First-principles data

PBE+U predicts that RbLi7Co2O6 (C2/m) has a magnetization M of 0.00 μB/atom.
PBE+D3(BJ) predicts that Hf4SSe6Te (P3m1) (+1.5% axial strain in the [1-100] direction) has an average volume per atom of 24.6 A^3/atom.
PBE predicts that TaSiC2 (P63mc) (+4.5% axial strain in the [1-100] direction) has a lattice parameter a of 3.315 angstrom, a lattice constant c of 11.02 angstrom, a mass density of 7.587 g/cm3, a mean distance to the closest neighbouring atom of 1.974 angstrom, a shortest Si–neighbor distance in the first coordination shell of 1.941 angstrom and a longest Si–neighbour distance in the first coordination sphere of 2.009 angstrom.
PBE predicts that a sheet of InGaSSe (remark: doubtful) has an ionization energy of 6.31 eV.
PBE predicts that SnC6 (P6/mmm) has a lattice parameter a of 4.247 angstrom, a lattice constant c of 7.723 angstrom, a mass density of 2.626 g/cm3 and a mean distance to the closest neighbouring atom of 1.801 angstrom.
SevenNet-0 (machine-learned potential) gives TiNbGeSi3 (C2) (-0.5% axial strain in the [100] direction) a strain energy per atom of 0.172 meV/atom and a longitudinal stress in uniaxial tension (+) or compression (−) of -0.746 GPa.
PBE gives RbF (P63/mmc) a calculated lowest direct band-gap energy E_dir of 4.843 eV. When RbF (Fm-3m) is measured, the band gap is 10.3 eV.
PBEsol predicts that LiCoSc2 (Fm-3m) (in the LiRhSc2 lattice) has a magnetization M of 0.00 μB/atom.
LDA predicts that ordered MoS0.5Se1.5 (P3m1) (+1% biaxial strain parallel to (0001)) has a calculated band gap of 0.67 eV.
PBEsol gives Li3Ag (Fm-3m) an average volume per atom of 16.2 A^3/atom.
GLLB-SC predicts that K2CaC2O6 (R-3m) has an effective mass of electrons of 1.66 m₀.
MACE-MPA-0 (machine-learned potential) gives VCo4Si10 (I4/mmm) a lowest optical-branch frequency at the BZ center (negative for an imaginary mode) of 96.82 cm⁻¹.
PBE predicts that AgLiTa2O6 (Cmmm) (under an applied pressure of 4 GPa) has a hole effective mass (harmonic mean over directions) of 0.852 m₀.
revPBE predicts that a sheet of SnGeTe4 has a DOS near E_F (about ±0.2 eV) of 0.624 states/eV per atom.
PET-MAD-S 1.6 (machine-learned potential) predicts that TaNbN2 (Imm2) (+1.5% biaxial strain in the (001) plane) has a strain energy per atom of 10.26 meV/atom and a mean in-plane stress σ_∥ (positive = tensile) of 10.20 GPa.
PBEsol gives Cd7S4Se3 (R3m) an average volume per atom of 26.2 A^3/atom.
MS2 gives ZrRh (Pm-3m) a calculated band gap of 0.00 eV. Experiment gives ZrRh (phase not stated) a band gap of 0 eV (a metal, no gap).
PBE gives Ba2TiTaO6 (P4/mmm) a formation enthalpy of -3.05 eV atom⁻¹.
PBEsol predicts that NaBaZrBiO6 (F-43m) (-0.5% biaxial strain parallel to (001)) (remark: doubtful) has a hole effective mass (harmonic mean over directions) of 1.433 m₀.
PBEsol gives LaCuS2 (P21/c) a lattice parameter a of 6.502 angstrom, a unit-cell edge length b of 7.235 angstrom, a lattice constant c of 6.833 angstrom, a mass density of 5.561 g/cm3, a mean distance to the closest neighbouring atom of 2.448 angstrom and a conventional unit-cell parameter β of 97.93 degrees. In the lab, it shows a = 6.619, b = 7.31, c = 6.926 Å (diffraction, on the paper's own axes) and a density of 5.29 g/cm³ (monoclinic, single crystal, directly measured density).
PBEsol predicts that NaCsGeF6 (F-43m) (remark: doubtful) has a hole effective mass (harmonic mean over directions) of 8.359 m₀.
r2SCAN gives Bi2ScAlO6 (P4/mmm) (under an applied pressure of 8 GPa) an effective mass of electrons of 0.19 m₀.
PET-OMAD-S (machine-learned potential) predicts that ZrTi4Nb3N8 (R3m) (under an applied pressure of 20 GPa) has an average volume per atom of 9.4 A^3/atom.
PBE0 predicts that alpha-V2O5 has a calculated band gap of 4.00 eV. Experimentally, V2O5 (Pmmn) has an optical gap of 2.31 eV (powder, diffuse reflectance).
PBEsol gives ordered Sn0.75Ge0.25O2 (Cmmm) an average volume per atom of 11.5 A^3/atom.
GW (G₀W₀@PBE) gives MoSSe (P63mc) (remark: doubtful) a calculated band gap of 0.98 eV. As measured, MoSSe (P3m1) has an optical gap of 1.68 eV (film, 1 layer, photoluminescence).
GFN1-xTB (tight binding) predicts that Ga6N5As (R32) has a lowest optical-branch frequency at the BZ center (negative for an imaginary mode) of -163.4 cm⁻¹.
PBEsol predicts that In2CS (R-3m) has a DOS at the Fermi level of 0.252 states/eV per atom and a mean Fermi speed of 6.000 10⁵ m/s.
PET-MAD-S 1.6 (machine-learned potential) gives W3MoN4 (Pmm2) (+0.8% biaxial strain in the (100) plane) an average volume per atom of 10.2 A^3/atom.
AM05 predicts that CrNiSe2 (P-3m1) has a DOS near E_F (about ±0.2 eV) of 0.665 states/eV per atom, a mean Fermi speed of 3.312 10⁵ m/s, a degree of spin polarisation around E_F of 51.52 % and a largest local spin magnetic moment μ_spin of 2.655 μB.
PBE gives ordered Mg0.375Zn0.625Te (Pmm2) (Pmm2 ordered phase, 58% dissimilar pairs) a calculated band gap of 1.55 eV.
MACE-MPA-0 (machine-learned potential) gives Sr2HfTiO6 (Amm2) a bulk modulus K of 134 GPa.